crystal, space group, system, theory, remark, result, experiment
YScO₃, P6₃/mmc, -, DFT-PBE, -, volume 13.7 Å³ per atom, -
ordered ScGa₀.₅Al₀.₅O₃, P6̄m2, -, SevenNet-l3i5+D3(BJ) (machine-learned potential), -, formation energy -3.06 eV per atom, -
ordered PbS₀.₅Se₀.₅, C2/m, -, SevenNet-l3i5 (machine-learned potential), without LO-TO splitting, highest zone-center phonon frequency 192 cm⁻¹, -
VPtSe₄, P2/m, same cell size and shape as VPtS₄, PBE+D3(BJ), -, net magnetic moment 0.21 μB per atom, -
Fe6SiO8, P63mc, -, PBE+U, -, net magnetic moment 0.00 μB per atom, -
Mn₃TeO₆, R3̄, (112̄0)-plane biaxial strain: -1.5%, DFT-PBEsol, not the ground state, net magnetic moment 1.50 μB per atom, -
Fe, Fm3̄m, spin-paired calculation, DFT-PBEsol, -, volume 10.0 Å³ per atom, Fe (Fm-3m): volume 11.58 Å³/atom (diffraction)
TlAlAs₂, P4/mmm, -, PET-MAD-S 1.6 (machine-learned potential), -, volume 22.5 Å³ per atom, -
NbP, I41md, -, DFT-r2SCAN, -, lattice constant a 3.339 Å; lattice constant c 11.46 Å; density 6.440 g/cm³; mean distance to the nearest neighbour 2.540 Å, "a = 3.34, c = 11.408 Å (β), density 6.54 g/cm³ (tetragonal, theoretical density)"
Ge₂Si, Imm2, at a pressure of 8 GPa, DFT-r2SCAN, without LO-TO splitting, highest zone-center phonon frequency 452 cm⁻¹, -
W₃GeSi₅, Fmm2, "+4.5% (001) biaxial strain, out-of-plane dimension fixed", PET-MAD-S 1.6 (machine-learned potential), -, "energy relative to the unstrained cell 71.68 meV/atom; mean in-plane stress, positive in tension 17.13 GPa", -
IrCo₂NiAl₄, Pmm2, -, DFT (LDA), -, net magnetic moment 0.00 μB per atom, -
Al₃PAsSb, Imm2, -, r2SCAN+rVV10, -, hole mass (harmonic mean over directions) 0.271 m_e, -
HfWCN, P3m1, -, DFT (LDA), -, density of states within about 0.2 eV of the Fermi level 0.357 states/eV per atom; mean Fermi velocity 3.687 10⁵ m/s, -
CsVBr₃, P6₃/mmc, (101̄0)-plane biaxial strain: +1.5%, DFT-PBEsol, not the ground state, lattice constant c 6.481 Å; density 4.480 g/cm³; mean distance to the nearest neighbour 2.827 Å; shortest distance from Cs to its first shell of neighbours 3.711 Å; longest distance from Cs to its first shell of neighbours 3.972 Å; strain normal to the (10-10) plane -0.803 %, "unstrained CsVBr3 (CsNiCl3 type, P63/mmc): a = 7.56, c = 6.32 Å"
Cd2SeTe, Pmn21, -, PBEsol+D3, -, formation energy -0.38 eV per atom, -
Ti₂CoSi, F4̄3m, -, PET-OMat-S (machine-learned potential), -, longitudinal speed of sound in a polycrystal 6.212 km/s; transverse speed of sound in a polycrystal 2.855 km/s; elastic Debye temperature 401.0 K, -
TaTiN, P4/nmm, -, MACE-MPA-0 (machine-learned potential), -, formation energy -0.85 eV per atom, -
La₅Pb₃C, P6₃/mcm, -, DFT-PBEsol, doubtful, density of states within about 0.4 eV of the Fermi level 0.902 states/eV per atom, -
YGaN2, P4/mmm, -, DFT-PBEsol, -, formation energy -0.78 eV per atom, -
WMo₂N₃, P6̄m2, (112̄0)-plane biaxial strain: +1%, DFT-PBEsol, -, volume 10.0 Å³ per atom, -
BiPd, Pm3̄m, -, SCAN, doubtful: it includes the strain energy of another functional's geometry, energy relative to the Cmc21 structure 98.12 meV/atom, -
calcite LuBO₃, R3̄c, -, DFT-PBEsol, -, mean electron effective mass 0.47 electron masses, -
ordered ZnSe₀.₈Te₀.₂, I4̄m2, shear strain of +4.5% between the [110] and [001] directions, DFT-HSE06, -, calculated smallest direct gap 1.989 eV, -